DFT results

Q: What does MACE-MPA-0 (machine-learned potential) give for α-AlAsO4?
A: The formation energy from the elements is -2.15 eV/atom.
Experimentally, it has a formation enthalpy of -1431.1 kJ/mol (298.15 K).

Task: estimate the LDA result for W3AgS3 (space group #176).
Answer: crystallographic density D_x 10.68 g/cc, mean nearest-neighbour distance 2.512 angstrom, a 7.838 angstrom, cell length c 4.418 angstrom and mean W-site bond distance (CN = 11) 2.658 angstrom

Q: What does MACE-MPA-0 (machine-learned potential) give for rock-salt LaAs (space group #225) (+1.5% strain along [110], no Poisson relaxation)?
A: The lowest ω_opt(Γ) (< 0 if imaginary) is 110.7 cm⁻¹.

Q: What does GFN1-xTB (tight binding) give for Ge2SiC (space group #156) (at a pressure of 1.5 GPa)?
A: The atomic volume is 17.5 Å³/atom.

Task: estimate the PBEsol result for damiaoite (PtIn2) (at a pressure of 3 GPa).
Answer: lowest ω_opt(Γ) (< 0 if imaginary) 146.7 cm⁻¹

Task: estimate the PBEsol+D3(BJ) result for ordered In0.5Ga0.5As (space group #156) (remark: without LO-TO splitting).
Answer: ω_max(Γ) 256 cm⁻¹

Task: estimate the LDA result for ordered AlP0.5As0.5 (space group #166).
Answer: density of states at the Fermi energy 0.319 states/eV per atom

Q: What does PET-MAD-S 1.6+D3(BJ) (machine-learned potential) give for wurtzite AlSb (space group #186) (biaxially strained by -1.5% in the (10-10) plane)?
A: The lowest ω_opt(Γ) (< 0 if imaginary) is 45.94 cm⁻¹.

Task: estimate the MACE-MPA-0 (machine-learned potential) result for CaZrB4C4 (space group #83).
Answer: atomic volume 9.6 Å³/atom

Q: What does PBE give for AgSrLaTeO6 (space group F-43m) (remark: doubtful: the gap is so narrow that the bands may be crossed or inverted)?
A: The calculated bandgap is 0.09 eV.

Task: estimate the SevenNet-l3i5+D3(BJ) (machine-learned potential) result for half-Heusler ScPdSb (+2.25% equibiaxial strain in (110), other strain components zero).
Answer: lowest ω_opt(Γ) (< 0 if imaginary) 153.3 cm⁻¹

Q: What does GW (G0W0@PBE) give for cubic AlP?
A: The calculated bandgap is 2.37 eV.
Experiment gives it a band gap of 2.49 eV.

Task: estimate the r2SCAN result for MgSiN2 (space group #156) (lattice parameters set to MgGeN2 values).
Answer: lowest ω_opt(Γ) (< 0 if imaginary) 229.0 cm⁻¹

Task: estimate the r2SCAN result for MgCd3S2Se2 (space group #38) (biaxially strained by +1.2% in the (010) plane).
Answer: calculated bandgap 1.62 eV

Task: estimate the r2SCAN result for In3Al3N4Sb2 (space group P3m1).
Answer: atomic volume 18.2 Å³/atom

Task: estimate the WC result for a two-dimensional (2D) nanosheet of MnI2 (lattice parameters set to CrI2 values) (remark: doubtful).
Answer: orientationally averaged effective hole mass (harmonic average) 0.502 m_0

Task: estimate the LAK result for Al5PAs3Sb (space group #8) (remark: doubtful).
Answer: effective mass of electrons 0.36 m_0

Task: estimate the PBEsol result for Al3PAs2 (space group P3m1) (+1.5% biaxial strain in the (0001) plane).
Answer: static k value 11.4

Task: estimate the PBE+D3(BJ) result for VCl3 (space group #148) (at a pressure of 2 GPa).
Answer: atomic volume 20.3 Å³/atom
Experiment gives VCl3 (R-3) at ambient pressure a volume of 22.62 Å³/atom (diffraction).

Task: estimate the PBEsol result for Ga3N2As (space group #44).
Answer: crystallographic density D_x 5.990 g/cc, mean nearest-neighbour distance 2.035 angstrom, a 3.431 angstrom, b-axis lattice constant 10.38 angstrom, cell length c 4.859 angstrom and mean first-shell distance ⟨R⟩ for the Ga site 1.999 angstrom

Task: estimate the MACE-MPA-0+D3(BJ) (machine-learned potential) result for Cs2Ag2SiGeO6 (space group #5).
Answer: polycrystalline shear modulus in the Voigt-Reuss-Hill approximation 19.89 GPa and E_VRH 51.35 GPa

Task: estimate the PET-MAD-S 1.6 (machine-learned potential) result for W7Mo (space group P-4m2) (+2% uniaxial strain along [110], other dimensions held).
Answer: strain-induced change in total energy 7.314 meV/atom and uniaxial stress (+ tensile, − compressive) 7.134 GPa

Q: What does PBEsol give for Mg3Cu2O5 (space group I4/mmm)?
A: The calculated bandgap is 0.00 eV.

Q: What does GFN1-xTB (tight binding) give for Ir?
A: The polycrystalline shear modulus in the Voigt-Reuss-Hill approximation is 112.3 GPa, the E_VRH is 286.8 GPa, the C11 is 356.7 GPa, the C12 is 143.1 GPa and the C44 is 116.1 GPa.
Experimentally, it has a shear modulus of 220.6 GPa, a Young's modulus of 530 GPa (fcc, approximate), a C11 of 600 GPa (fcc, single crystal, 298 K), a C12 of 242 GPa (single crystal, 300 K) and a C44 of 256 GPa (fcc, 298 K).